DFT results

compound & symmetry & case & method & remark & V/N [Å^3/atom] & experimental value \\
\hline
tetragonal LiMgPdSn & No. 93 & - & DFT-PBEsol & - & 17.0 & LiMgPdSn (F-43m): volume 16.54 Å³/atom (diffraction) \\
monoclinic Ta2MoWN2 & No. 11 & - & DFT-r2SCAN & - & 12.4 & - \\
hexagonal LaPd2Ga & No. 194 & - & DFT-r2SCAN & - & 20.6 & - \\
trigonal NbMoSe4 & No. 164 & +0.75% uniaxial strain along [11-20] & r²SCAN+D3(BJ) & - & 21.4 & - \\
tetragonal Pb2CdSnS4 & No. 99 & +0.5% biaxial strain in the (001) plane & BEEF-vdW & - & 26.2 & - \\
orthorhombic Rh2B & No. 58 & at 4 GPa & DFT-PBEsol & - & 11.6 & - \\
tetragonal Ru2PtNiAl4 & No. 99 & - & WC & - & 13.3 & - \\
trigonal Cd3Se2Te & No. 156 & - & DFT-PBEsol & - & 30.2 & - \\
PdSn3 & Cmce & -0.5% biaxial strain in the (001) plane & DFT-r2SCAN & - & 22.9 & unstrained PdSn3 (Cmce): volume 22.60 Å³/atom (diffraction) \\
Mg2Hg5S5Se2 & Cm & - & DFT-PBEsol & - & 25.5 & - \\
monoclinic Pd3Au2In2 & No. 12 & - & DFT-PBEsol & - & 16.7 & - \\
cubic Hg3PbTe4 & No. 221 & - & vdW-DF2 & - & 35.0 & - \\
Ta2Ru & C2/m & -1.2% uniaxial strain along [100] & DFT-r2SCAN & - & 16.5 & - \\
HgMg4S5 & I-4 & - & SevenNet-0 (machine-learned potential) & - & 23.9 & - \\
hexagonal Ni7Ge & No. 187 & +2.4% biaxial strain in the (0001) plane & HISS & doubtful: the cell isn't fully relaxed & 12.5 & - \\
orthorhombic WO2F2 & No. 63 & - & rev-vdW-DF2 & - & 13.0 & - \\